Calculated properties

DFT (r2SCAN) run on ZrTiZn4 (space group F-43m) finished: largest atomic moment = 1.36 μB, magnetisation = 0.31 T, size of the spin polarisation at Fermi level = 21 %, lead of parallel spins over the best other order = 48 meV per magnetic atom
DFT (r2SCAN) run on TiNbSn2 (space group P63/mmc) finished: density = 7.83 g/cm³, energy above competing phases = 288 meV/atom, cohesive energy = 4.39 eV/atom, states at Fermi level = 0.82 per eV per atom
r²SCAN+rVV10 run on LiZn2GaSe4 (space group I-42m) finished: shear modulus = 25 GPa, Young's modulus = 64 GPa
r²SCAN+U run on Sc2GaTiO5 (space group P-1, No. 2) finished: density = 4.36 g/cm³, energy above competing phases = 109 meV/atom, states at Fermi level = 0.03 per eV per atom
r²SCAN+rVV10 run on AuScO (space group P4/nmm, No. 129) finished: density = 9.30 g/cm³, energy above competing phases = 111 meV/atom, cohesive energy = 6.00 eV/atom, states at Fermi level = 0.12 per eV per atom
DFT (PBEsol) run on B20 MnSi (110) surface (space group P2_13, No. 198) finished: work function = 4.99 eV
hybrid DFT (HSE06) run on La2MoO6 (space group P-3m1, No. 164) finished: calculated least direct gap = 3.53 eV, calculated band gap with spin-orbit coupling = 3.45 eV [experiment: La2MoO6 (I-42m): band gap 3.65 eV (powder, absorption edge from reflection spectrum)]
hybrid DFT (HSE06) run on Cs2TlMnBr3Cl3 (space group I4/mmm, No. 139) finished: magnetic moment = 0.00 μB/atom
DFT (r2SCAN) run on ScFe2P (space group Fm-3m, No. 225) finished: formation energy = -0.21 eV/atom
r²SCAN+rVV10 run on AgZn2InSe4 (space group P3m1, No. 156) finished: shear modulus = 20 GPa, Young's modulus = 53 GPa
DFT (r2SCAN) run on Li8LuScTi4Te13 (space group P3m1, No. 156) finished: density = 5.19 g/cm³, energy above competing phases = 43 meV/atom, cohesive energy = 3.66 eV/atom, states at Fermi level = 0.16 per eV per atom
DFT (r2SCAN) run on Zr2O2Te (103) surface (space group I4/mmm, No. 139) finished: surface energy = 1.04 J/m2
DFT (r2SCAN) run on Ca2RhSi (space group Pmc2_1, No. 26) finished: volume = 23.0 Å³/atom
DFT (r2SCAN) run on CuAgGe (space group Pnma, No. 62) finished: formation energy = 0.17 eV/atom
r²SCAN+rVV10 run on CuAlTe4 (space group P21/c), no spin finished: formation energy = -0.20 eV/atom
r²SCAN+rVV10 run on ScZr2SiP2S12Cl (space group P-1, No. 2) finished: volume = 22.9 Å³/atom